Simulation summary

We ran DFT (LDA) on Ce6Si4S17 (P-1) and found that its spin moment per Ce atom is 0.97 μB.

When NaCeP2Se6 (P21/c) is calculated with vdW-DF3-opt2, the spin moment per Ce atom is 0.98 μB.

We ran vdW-DF-cx on Ce3Pd3Bi4 (I-43d) and found that its spin moment per Ce atom is 0.00 μB.

When cerium hexaboride (Pm-3m) is calculated with revPBE, the spin moment per Ce atom is 0.77 μB. Measurements on CeB6 (Pm-3m) find an ordered moment of 0.7 μB (CaB6 type, for Ce, 1.3 K).

We ran revPBE+D3 on CeSn3 (Pm-3m) and found that its spin moment per Ce atom is 0.55 μB.

We ran vdW-DF-cx on NaCl-type cerium monosulfide and found that its spin moment per Ce atom is 0.00 μB. Experimentally, it has an ordered moment of 0.57 μB (for Ce).

When cerium phosphate (P21/c) is calculated with PBE+D3, the spin moment per Ce atom is 0.94 μB.

We ran r2SCAN+rVV10 on CeCu2Si2 (I4/mmm) and found that its spin moment per Ce atom is 0.78 μB. Experimentally, it has an ordered moment of 0.1 μB (for Ce, spin-density wave, stoichiometric, approximate, neutron scattering).

When filled skutterudite CeFe4P12 (Im-3) is calculated with HSEsol, the spin moment per Ce atom is 0.72 μB.

We ran DFT-HSE06 on filled skutterudite CeRu4Sb12 and found that its spin moment per Ce atom is 1.04 μB.

We ran HSEsol on CeRu2Si2 (I4/mmm) and found that its spin moment per Ce atom is 0.96 μB.

We ran DFT (LDA) on NaCl-type cerium nitride and found that its spin moment per Ce atom is 0.00 μB.

We ran r2SCANh on cerium tetraboride (P4/mbm) and found that its spin moment per Ce atom is 0.81 μB.

When skutterudite CeRu4P12 is calculated with OFR2, the spin moment per Ce atom is 0.00 μB.

When Ce3Ga3Ge2O10S3 (P-62c) is calculated with RPBE, the spin moment per Ce atom is 0.93 μB.

We ran DFT (LDA) on cubic Laves phase cerium dialuminide and found that its spin moment per Ce atom is 0.53 μB. When it is measured, the ordered moment is 0.89 μB (for Ce, maximum value in modulated-moment structure).

When C15 Laves phase CeIr2 is calculated with SCAN, the spin moment per Ce atom is 0.39 μB.

When Ce3Al (P63/mmc) is calculated with DFT-r2SCAN, the spin moment per Ce atom is 0.80 μB.

When CeTe3 (Cmcm) is calculated with AM05, the spin moment per Ce atom is 0.67 μB.

When CePt2 (Fd-3m) is calculated with HSEsol, the spin moment per Ce atom is 1.00 μB.

When skutterudite CeOs4P12 is calculated with optB88-vdW, the spin moment per Ce atom is 0.00 μB.

We ran revPBE+D3 on CeCoIn5 (P4/mmm) and found that its spin moment per Ce atom is 0.68 μB and its spin moment per Co atom is 0.01 μB.

When CsCeCdSe3 (Cmcm) is calculated with revPBE+D3, the spin moment per Ce atom is 0.99 μB.

When cerium monosilicide (Pnma) is calculated with BLYP, the spin moment per Ce atom is 0.80 μB.

When CeIn3 (Pm-3m) is calculated with AM05, the spin moment per Ce atom is 0.63 μB. In experiments on it, the ordered moment is 0.65 μB (AuCu3 type, for Ce).

We ran DFT-r2SCAN on Ce15B8N25 (R-3c) and found that its spin moment per Ce atom is 0.61 μB.

We ran revPBE+D3 on CeCo3B2 (P6/mmm) and found that its spin moment per Ce atom is 0.00 μB and its spin moment per Co atom is 0.00 μB.

When CeNi2Al3 (P6/mmm) is calculated with DFT-r2SCAN, the spin moment per Ce atom is 0.67 μB.

When Ce7Ni3 (P63mc) is calculated with vdW-DF3-opt2, the spin moment per Ce atom is 0.00 μB.

We ran DFT (LDA) on CeRhIn5 (P4/mmm) and found that its spin moment per Ce atom is 0.52 μB. In experiments on it, the ordered moment is 0.8 μB (for Ce, approximate value).

We ran DFT-PBE on CeWO4Cl (Pc) and found that its spin moment per Ce atom is 0.88 μB.